DFT results

orthorhombic Mg2PN3 in Cmc2_1, #36 by DD-r2SCANH => calculated maximum gap around the Fermi energy 6.226 eV, calculated energy separation between the highest filled and lowest empty states 6.226 eV; vs experimental value: band gap = 5.3 eV (powder, N K-edge X-ray emission and absorption spectroscopy)
ZnS in P3m1 by DD-RSH-CAM => calculated maximum gap around the Fermi energy 4.089 eV, calculated energy separation between the highest filled and lowest empty states 4.089 eV; vs experimental value: ZnS (sphalerite, F-43m): band gap = 3.7 eV (0 K)
rhombohedral scandium zinc oxide (Sc2ZnO4) in R3m, #160, Ti dopant on a Sc site (4-fold site), 1 in 8 by HSE (remark: doubtful: the run may have ended in a false, metastable or unconverged electronic or spin state) => calculated maximum gap around the Fermi energy 3.306 eV, calculated energy separation between the highest filled and lowest empty states 1.355 eV
orthorhombic Sn3Ge4Si3 in Imm2, #44 by HSE => calculated maximum gap around the Fermi energy 0.663 eV, calculated energy separation between the highest filled and lowest empty states 0.663 eV